Simulation summary

Task: estimate the SevenNet-0 (machine-learned potential) result for MgZn3O4 (Cm) (+3% uniaxial strain along [001]).
Answer: volume 12 A^3/atom

Q: What does MACE-MPA-0 (machine-learned potential) give for PdNiSi$_4$ (R$\bar{3}$m, no. 166) (remark: doubtful: it relaxed to a cell whose proportions differ from the given one's by over 8%)?
A: The c$_{44}$ is 40.18 GPa.

Task: estimate the revTPSS result for ordered Hf$_{0.25}$Ti$_{0.75}$N (Cmmm, no. 65) (+2% equibiaxial strain in (001), other strain components zero).
Answer: density of states within about 0.2 eV of the Fermi energy 0.442 states/eV per atom

Task: estimate the PET-MAD-S 1.6 (machine-learned potential) result for rutile TiO2 (P42/mnm) (+3% biaxial strain in the (110) plane).
Answer: E$_{strain}$ 31.68 meV atom⁻¹ and average in-plane stress (tensile positive) 15.50 GPa

Task: estimate the SevenNet-l3i5 (machine-learned potential) result for GaYN$_2$ (Pmc2$_1$, no. 26).
Answer: arithmetic mean of the Voigt and Reuss shear moduli 32.27 GPa, E$_{Hill}$ 89.50 GPa, Poisson's ratio (Voigt–Reuss–Hill average) 0.387, polycrystalline longitudinal sound velocity 5.795 km/s, transverse sound velocity v$_t$ of the polycrystalline aggregate 2.489 km/s and Debye temperature (elastic) 340.5 K

Task: estimate the PBE result for ordered In$_{0.5}$Al$_{0.5}$N (P3m1, no. 156) (uniaxial strain ∥ [0001]: +2%).
Answer: softest optical mode frequency at q = 0 (negative if unstable) 143.0 cm-1

Q: What does r2SCAN give for TiWO$_5$ (Amm2, no. 38) (remark: doubtful: it includes the strain energy of another functional's geometry)?
A: The formation energy per atom is -2.6 eV/atom.

As measured, HfSe2 (P-3m1) has a density of 7.46 g/cm³.
Task: estimate the PBE result for HfSe2 (I-42d).
Answer: theoretical density 5.215 g/cm3, mean nearest-neighbour distance 2.530 Å, unit-cell edge length a 6.271 Å, lattice constant c 10.90 Å and average nearest-neighbor distance at the 4-coordinate Hf site 2.530 Å

Task: estimate the LDA result for Al4GaInN6 (Cm, #8).
Answer: volume 11 A^3/atom

Q: What does PBE+D3(BJ) give for AuAlSe$_2$ (Pmn2$_1$, no. 31) (uniaxial [100] strain of +2.4%, laterally clamped)?
A: The directional harmonic mean hole mass ⟨1/m$_h$*⟩⁻¹ is 0.275 m0, the E$_{strain}$ is 3.936 meV atom⁻¹ and the uniaxial stress (tension positive) is 2.301 GPa.

Task: estimate the r2SCAN result for ordered Sn$_{0.25}$Si$_{0.5}$Ge$_{0.25}$O$_2$ (C2, no. 5).
Answer: effective mass of electrons 0.59 m0

Task: estimate the PBEsol result for NaAu$_5$ (P6/mmm, no. 191).
Answer: theoretical density 13.97 g/cm3, mean nearest-neighbour distance 2.838 Å, unit-cell edge length a 5.533 Å and average nearest-neighbor distance at the 18-coordinate Na site 3.446 Å

Task: estimate the RPBE result for CoNiCuIn (F$\bar{4}$3m, no. 216).
Answer: total magnetic moment per atom 0.4 μB per atom

In the lab, YVO4 (I41/amd) shows a volume of 13.28 Å³/atom (diffraction).
Task: estimate the MACE-MPA-0 (machine-learned potential) result for zircon-type yttrium orthovanadate.
Answer: volume 14 A^3/atom

In experiments on unstrained LaGaO3 (R-3c), the volume is 11.91 Å³/atom (diffraction).
Q: What does PET-OMAD-S+D3(BJ) (machine-learned potential) give for rhombohedral lanthanum gallate ((0001) biaxial strain, ε = -1.2%)?
A: The volume is 11 A^3/atom.

Q: What does r2SCAN give for HfZr$_5$Au$_2$Ag (Fmm2, no. 42)?
A: The density of states within about 0.2 eV of the Fermi energy is 0.475 states/eV per atom.

Task: estimate the PBE result for LiZn3B (P6/mmm) (at 9 GPa) (remark: doubtful).
Answer: density of states within about 0.2 eV of the Fermi energy 0.228 states/eV per atom

In the lab, RbMnF3 (Pm-3m) shows a shear modulus of 34 GPa (cubic perovskite), a Poisson's ratio of 0.284 (perovskite, 300 K, Hill average of measured single-crystal constants, ultrasonic pulse), a longitudinal speed of sound of 5.115 km/s (perovskite, 300 K, Hill average of measured single-crystal constants, ultrasonic pulse) and a transverse speed of sound of 2.811 km/s (perovskite, 300 K, Hill average of measured single-crystal constants, ultrasonic pulse).
Task: estimate the PBE+U result for perovskite rubidium manganese trifluoride (Pm$\bar{3}$m, no. 221).
Answer: maximum local spin moment 4.544 μ_B, arithmetic mean of the Voigt and Reuss shear moduli 33.09 GPa, E$_{Hill}$ 84.72 GPa, Poisson's ratio (Voigt–Reuss–Hill average) 0.280, polycrystalline longitudinal sound velocity 5.144 km/s and transverse sound velocity v$_t$ of the polycrystalline aggregate 2.843 km/s

Q: What does GLLB-SC give for HgP$_2$ (P4$_3$2$_1$2, no. 96)?
A: The effective mass of electrons is 0.21 m0.

Q: What does PET-OMat-S (machine-learned potential) give for ordered PtGe$_{0.5}$Si$_{0.5}$ (Pmma, no. 51)?
A: The K$_0$ is 156 GPa.

When AlN (P63mc) is measured, the shear modulus is 131 GPa and the Young's modulus is 345 GPa (bulk value).
Task: estimate the rev-vdW-DF2 result for aluminum nitride (P$\bar{6}$m2, no. 187).
Answer: arithmetic mean of the Voigt and Reuss shear moduli 49.16 GPa, E$_{Hill}$ 127.3 GPa, c$_{11}$ 402.7 GPa, c$_{12}$ 274.6 GPa and c$_{13}$ 31.83 GPa

Q: What does PBE give for Ge$_5$C (P$\bar{6}$2m, no. 189) ((0001) biaxial strain, ε = +2%)?
A: The unit-cell edge length a is 6.722 Å, the lattice constant c is 6.120 Å, the theoretical density is 5.203 g/cm3, the mean nearest-neighbour distance is 2.133 Å, the minimum first-shell coordination distance d$_{min}$ of Ge is 2.095 Å and the distance from germanium to the furthest atom in its first coordination sphere is 2.533 Å.

Q: What does PET-OMat-S (machine-learned potential) give for B4PSb3 (Amm2)?
A: The formation energy per atom is 0.3 eV/atom.

Task: estimate the PBEsol result for Ni3Au3Sn2 (R-3m) (-1.5% biaxial strain in the (11-20) plane).
Answer: volume 16 A^3/atom